Simulation summary

HSE06 predicts that Co<sub>2</sub>PbRbCl<sub>8</sub> (#148) has a calculated smallest direct band-gap energy E<sub>g</sub>,dir of 0.17 eV. HSE06 predicts that At6K2Ti (Fm-3m, no. 225) has a calculated smallest direct band-gap energy E<sub>g</sub>,dir of 1.38 eV, a calculated band gap in the presence of spin-orbit coupling of 0.97 eV and a calculated smallest same-k valence-to-conduction gap with SOC of 1.00 eV. HSE06 predicts that silicon monoarsenide (#36) has a calculated smallest direct band-gap energy E<sub>g</sub>,dir of 1.96 eV and a calculated band gap in the presence of spin-orbit coupling of 1.85 eV. In the lab, SiAs (C2/m) shows a band gap of 1.45 eV (powder, diffuse reflectance). HSE06 gives RhCdIO<sub>6</sub> (#163) a calculated smallest direct band-gap energy E<sub>g</sub>,dir of 2.61 eV, a calculated band gap in the presence of spin-orbit coupling of 2.35 eV and a calculated smallest same-k valence-to-conduction gap with SOC of 2.58 eV.